* In3Ga4P6As (space group Cm, monoclinic), -2.25% (100) biaxial strain, out-of-plane dimension fixed: DFT-PBEsol hole mass (harmonic mean over directions) 0.180 m_e, energy relative to the unstrained cell 13.75 meV/atom, mean in-plane stress, positive in tension -4.423 GPa
* C2N2S (space group Pbca, orthorhombic), +3% (100) biaxial strain, out-of-plane dimension fixed: HSE06+D3(BJ) electron effective mass 1.70 electron masses
* NbV8Mo (space group C2/m, monoclinic): DFT (r2SCAN) density 7.093 g/cm³, mean distance to the nearest neighbour 2.533 Å, lattice constant a 12.49 Å, lattice constant b 4.252 Å, lattice constant c 5.317 Å, β of the conventional cell 98.52 °
* monoclinic Nb6C5 (space group C2/m, monoclinic): DFT-PBEsol lattice constant a 5.450 Å, lattice constant b 9.418 Å, lattice constant c 5.439 Å, density 7.799 g/cm³, mean distance to the nearest neighbour 2.135 Å, β of the conventional cell 109.6 °; vs measured: a = 5.447, b = 9.435, c = 5.447 Å (diffraction, on the paper's own axes)
* YScGaN3 (space group Imm2, orthorhombic): PET-OMAD-S+D3(BJ) (machine-learned potential) volume 11.5 Å³ per atom
* InScAl2N4 (space group I-4m2): M11 calculated band gap 8.24 eV
* CuMgAlSe3 (space group Cm, monoclinic): B3LYP calculated band gap 2.31 eV
* TiFe2CoNi (space group P4mm, tetragonal): PET-OMat-S (machine-learned potential) elastic constant C44 82.47 GPa, Poisson's ratio (Hill average) 0.360
* RuCoNi2Si8 (space group R-3m), -3% uniaxial strain along [1-100]: DFT-PBEsol mean transverse strain 1.044 %
* CoNi5Si6 (space group Pmm2): DFT-PBEsol bulk modulus 191 GPa
* TaTiSi3C5 (space group Cm): DFT (r2SCAN) shortest distance from Ta to its first shell of neighbours 2.061 Å, longest distance from Ta to its first shell of neighbours 2.071 Å
* SrMgAl4 (space group P6/mmm), on the lattice of SrMgGa4: DFT (r2SCAN) bulk modulus 64 GPa